DFT results

Crystal, Symmetry, Case, Method, Remark, Volume [Å^3/atom], expt.
Al4Se3S, P3m1, -, DFT-LDA, -, 23.2, -
pyrochlore AgTaO3, -, -, SevenNet-0+D3(BJ) (machine-learned potential), -, 14.2, AgTaO3 (R3c): volume = 12.10 Å³/atom (diffraction)
W2CTa, R-3m, -, PET-OMAD-S (machine-learned potential), -, 13.9, -
WMo2ReS8, Pmm2, "ε_[100] = +3%, uniaxial", PBE+D3(BJ), -, 17.5, -
MnFe2Pd3Ni6, Pm, -, DFT (PBEsol), -, 11.9, -
MnRuCo2Pt2Ni2, P4/mmm, -, SevenNet-0 (machine-learned potential), doubtful: it relaxed to a cell whose proportions differ from the given one's by over 8%, 12.6, -
Ba2BiSbO6, P4/mmm, -, PET-OMAD-S (machine-learned potential), -, 15.8, Ba2BiSbO6 (R-3): volume = 15.66 Å³/atom (diffraction)
CdHgZn2Te4, Cm, -, PET-OMat-S (machine-learned potential), -, 33.0, -